DFT results

crystal & symmetry & method & volume [Å³ per atom] & measured \\
\hline
LaOI & P4/nmm & MACE-MPA-0+D3(BJ) (machine-learned potential) & 25.3 & volume 26.12 Å³/atom (diffraction) \\
Ti2Nb2CN3 & I4/mmm & DFT-PBEsol & 10.1 & - \\
ruthenium & Fm$\bar{3}$m & CHGNet 0.3.0 (machine-learned potential) & 14.0 & Ru (P63/mmc): volume 13.55 Å³/atom (diffraction) \\
LaY2NbO7 & Cmcm & DFT-PBEsol & 13.4 & - \\
PdSbSe & P213 & PET-MAD-S 1.6 (machine-learned potential) & 21.8 & volume 21.02 Å³/atom (diffraction) \\
GaAlO$_3$ & Cm & SevenNet-l3i5 (machine-learned potential) & 10.3 & - \\
NaBiS2 & I41/amd & DFT-r2SCAN & 23.3 & - \\
carbon & R$\bar{3}$m & optB88-vdW & 9.1 & C (Fd-3m): volume 5.67 Å³/atom (diffraction) \\
ZrHfTi$_2$O$_8$ & P$\bar{1}$ & DFT-PBE & 11.8 & - \\
B2 nickel monoaluminide & - & DFT-PBEsol & 11.7 & volume 11.96 Å³/atom (diffraction) \\
magnesium metagermanate & Cm & DFT-PBEsol & 10.9 & MgGeO3 (C2/c): volume 10.88 Å³/atom (293 K, diffraction) \\
4H-zinc selenide & P6$_3$mc & Stillinger-Weber (force field) & 22.8 & ZnSe (F-43m): volume 22.55 Å³/atom (diffraction) \\
Ni$_3$IrGe$_2$Si$_2$ & I4mm & SevenNet-0 (machine-learned potential) & 13.1 & - \\
SbAsI6 & R3 & r2SCAN+D3(BJ) & 39.6 & - \\
InAlAsSb & P3m1 & DFT-PBEsol & 28.5 & - \\
InGaAsSb & P3m1 & SevenNet-l3i5 (machine-learned potential) & 29.7 & - \\
CdHgZnS$_3$ & P3m1 & Stillinger-Weber (force field) & 23.1 & - \\
HfZr2TiN2 & Amm2 & DFT-PBE & 15.1 & - \\
CuAg$_2$TeS$_3$I & Cm & DFT-PBEsol & 23.8 & - \\
ordered BaSn$_{2.5}$Ge$_{0.5}$ & Amm2 & DFT (LDA) & 28.6 & - \\
Pd$_2$AuCu$_3$Sn$_6$ & R3 & PET-MAD-S 1.6 (machine-learned potential) & 19.9 & - \\
Li$_2$TaNbO$_6$ & R3 & DFT-PBE & 10.9 & - \\
AuAg & R-3m & EAM (force field) & 16.8 & - \\
Pb2Si3Ge5 & Cm & DFT-PBE & 25.9 & - \\